Calculated properties

* tetragonal NiO (P4₂/mmc, No. 131): GGA-PBEsol elastic stiffness c44 42.63 GPa, VRH Poisson's ratio 0.377, isotropic aggregate V_P 6.655 km s⁻¹, aggregate shear-wave velocity V_S 2.958 km s⁻¹, Debye characteristic temperature from elastic data 467.6 K; vs lab value: NiO (Fm-3m): longitudinal speed of sound = 6.58 km/s (298 K), transverse speed of sound = 3.68 km/s (293 K), Debye temperature = 579 K (298 K, from elastic constants, sound velocities); NiO (R-3m): Poisson's ratio = 0.28 (single crystal, 298 K, Voigt-Reuss-Hill average of measured pseudocubic elastic constants)
* trigonal MoGeC₂ (P3m1, No. 156): PET-OMAD-S (machine-learned potential) elastic stiffness c44 16.07 GPa
* cubic Cr (Im-3m, No. 229): rev-vdW-DF2 (remark: doubtful) elastic stiffness c44 85.74 GPa, VRH Poisson's ratio 0.316, isotropic aggregate V_P 7.468 km s⁻¹, aggregate shear-wave velocity V_S 3.874 km s⁻¹, Debye characteristic temperature from elastic data 576.7 K; vs lab value: C44 = 99 GPa (bcc, 298 K), Poisson's ratio = 0.21 (polycrystal, 295 K), longitudinal speed of sound = 6608 m/s (293 K), transverse speed of sound = 4.03 km/s (polycrystal, 293 K), Debye temperature = 630 K (compiled low-temperature limit)
* trigonal ScGaSb₂ (P3m1, No. 156): GGA-PBEsol elastic stiffness c44 -2.01 GPa
* hexagonal Zr₃Si₃N₈ (P-6, No. 174): PET-OMat-S (machine-learned potential) elastic stiffness c44 33.73 GPa, VRH Poisson's ratio 0.368, isotropic aggregate V_P 6.673 km s⁻¹, aggregate shear-wave velocity V_S 3.048 km s⁻¹, Debye characteristic temperature from elastic data 426.1 K
* tetragonal FeYAsS (P4/nmm, No. 129): SevenNet-l3i5 (machine-learned potential) (remark: doubtful: it relaxed to a cell whose proportions differ from the given one's by over 8%) elastic stiffness c44 41.60 GPa
* fcc Pd: GGA-PBE elastic stiffness c44 66.67 GPa; vs lab value: C44 = 71.6 GPa (fcc)
* tetragonal Sr₂MnFeO₆ (P4/mmm, No. 123): PET-OMat-S (machine-learned potential) elastic stiffness c44 87.75 GPa